formula & symmetry & case & method & remark & result & experiment \\
\hline
ZnAlPS & R3m & (11-20) surface, 9.6 Å film & HISS & - & calculated E$_{gap}$ 2.9 eV & - \\
ilmenite-type NiTiO$_{3}$ & - & - & DFT-HSE06 & not the ground state & calculated largest gap near E$_{F}$ 4.078 eV; calculated ε(lowest unoccupied) − ε(highest occupied) 4.078 eV; largest on-site spin moment 1.740 μB & ordered moment 2.25 μB (powder, for Ni, neutron diffraction) \\
ZrTi$_{4}$Ir & C2/m & Ti-site Ag (13-fold site), 1 out of 24 & DFT-r2SCAN & - & substitutional energy 0.7 eV & - \\
ScIn$_{2}$CrO$_{6}$ & R3 & - & DFT (LDA) & - & calculated largest gap near E$_{F}$ 0.792 eV; calculated ε(lowest unoccupied) − ε(highest occupied) 0.792 eV & - \\
Ta$_{2}$Ir$_{6}$B & Fm$\bar{3}$m & - & OFR2 & - & DOS near E$_{F}$ (about ±0.4 eV) 0.530 states/eV per atom & - \\
Zn$_{3}$SiGe$_{2}$P$_{6}$ & C2 & - & DFT-r2SCAN & - & bulk modulus B$_{0}$ 88 GPa & - \\
Zr5NbC5 & C2/m & - & r²SCAN+SOC & doubtful: it includes the strain energy of another functional's geometry & formation energy per atom -0.9 eV per atom & - \\
Ta2WCN2 & P3m1 & neutral N vacancy (next to 3 Ta and 3 W), 24-atom cell & HISS & - & DOS near E$_{F}$ (about ±0.4 eV) 0.195 states/eV per atom & - \\
Ca$_{6}$Pd$_{5}$Ag & Cmmm & (010) slab, 14.9 Å thin film & r²SCAN+SOC & doubtful: it includes the strain energy of another functional's geometry & E$_{surf}$ 0.8 J/m² & - \\
Cs$_{2}$RbGaF$_{6}$ & Fm$\bar{3}$m & (110) slab, 6.5 Å thin film & DFT-r2SCAN & - & calculated lowest direct band-gap energy E$_{dir}$ 6.001 eV & - \\
Sr$_{3}$Ag$_{11}$ & C2/m & Sr-site K (16-fold site), 1 out of 6 & DFT-HSE06 & doubtful & substitutional energy 1.4 eV & - \\
NaIBr3 & P-1 & S substituting for Br (3-fold site), 1 in 18 & DFT (LDA) & - & net spin magnetization integrated over the cell 1.001 μB; largest on-site spin moment 0.306 μB & - \\